formula & symmetry & system & theory & result & observed \\
\hline
InAl$_{2}$NAs$_{2}$ & I$\bar{4}$m2, No. 119 & - & PET-OMat-S (machine-learned potential) & Voigt–Reuss–Hill shear modulus 35.82 GPa; E$_{VRH}$ 93.55 GPa; elastic stiffness constant C$_{11}$ 139.7 GPa; elastic stiffness constant C$_{12}$ 51.79 GPa; elastic stiffness constant C$_{13}$ 63.78 GPa; elastic stiffness constant C$_{33}$ 93.64 GPa & - \\
Mo$_{2}$CGe & P$\bar{6}$m2, No. 187 & - & SevenNet-l3i5 (machine-learned potential) & Voigt–Reuss–Hill shear modulus 66.18 GPa; E$_{VRH}$ 178.5 GPa; elastic stiffness constant C$_{11}$ 288.5 GPa; elastic stiffness constant C$_{12}$ 143.1 GPa; elastic stiffness constant C$_{13}$ 141.6 GPa; elastic stiffness constant C$_{33}$ 347.1 GPa & - \\
Pb$_{3}$Se$_{2}$Te & P$\bar{3}$m1, No. 164 & - & PET-OMAD-S (machine-learned potential) & Voigt–Reuss–Hill shear modulus 24.14 GPa; E$_{VRH}$ 61.39 GPa; elastic stiffness constant C$_{11}$ 75.24 GPa; elastic stiffness constant C$_{12}$ 23.70 GPa; elastic stiffness constant C$_{13}$ 35.90 GPa; elastic stiffness constant C$_{33}$ 61.73 GPa & - \\
Ir2RhPt & I4/mmm & - & SevenNet-l3i5 (machine-learned potential) & Voigt–Reuss–Hill shear modulus 97.47 GPa; E$_{VRH}$ 263.8 GPa; elastic stiffness constant C$_{11}$ 375.6 GPa; elastic stiffness constant C$_{12}$ 264.6 GPa; elastic stiffness constant C$_{13}$ 253.6 GPa; elastic stiffness constant C$_{33}$ 397.1 GPa & - \\
Y$_{3}$ZrB$_{8}$ & P6/mmm, No. 191 & - & PET-OMAD-S (machine-learned potential) & Voigt–Reuss–Hill shear modulus 159.5 GPa; E$_{VRH}$ 363.2 GPa; elastic stiffness constant C$_{11}$ 381.3 GPa; elastic stiffness constant C$_{12}$ 58.04 GPa; elastic stiffness constant C$_{13}$ 73.34 GPa; elastic stiffness constant C$_{33}$ 336.1 GPa & - \\
β-brass (CuZn) & Pm$\bar{3}$m, No. 221 & - & PET-OMAD-S (machine-learned potential) & Voigt–Reuss–Hill shear modulus 31.10 GPa; E$_{VRH}$ 86.01 GPa; elastic stiffness constant C$_{11}$ 125.8 GPa; elastic stiffness constant C$_{12}$ 120.9 GPa; elastic stiffness constant C$_{44}$ 92.29 GPa; ν$_{H}$ 0.383 & shear modulus 36.9 GPa (298 K, Hill average of single-crystal elastic constants, ultrasonic), C11 129.1 GPa (experiment), C12 109.7 GPa (experiment), C44 82.4 GPa (experiment), Poisson's ratio 0.356 (298 K, adiabatic, Hill average of single-crystal elastic constants, ultrasonic); CuZn (bcc): Young's modulus 98.067 GPa (polycrystal) \\
marcasite-type FeSe$_{2}$ & Pnnm, No. 58 & - & PET-OMAD-S (machine-learned potential) & Voigt–Reuss–Hill shear modulus 90.51 GPa; E$_{VRH}$ 219.3 GPa; maximum zone-centre phonon frequency ω$_{max}$ of the modelled cell 303.5 cm-1; ν$_{H}$ 0.212; longitudinal sound velocity v$_{l}$ (polycrystalline) 5.763 km/s; polycrystalline transverse sound velocity 3.486 km/s & - \\
B3 BeTe & - & at 2 GPa & DFT-PBEsol & Voigt–Reuss–Hill shear modulus 42.93 GPa; E$_{VRH}$ 106.7 GPa; elastic stiffness constant C$_{11}$ 110.3 GPa; elastic stiffness constant C$_{12}$ 48.28 GPa; elastic stiffness constant C$_{44}$ 53.35 GPa & BeTe (F-43m): C11 89 GPa (film, Raman frequencies of folded acoustic phonons) \\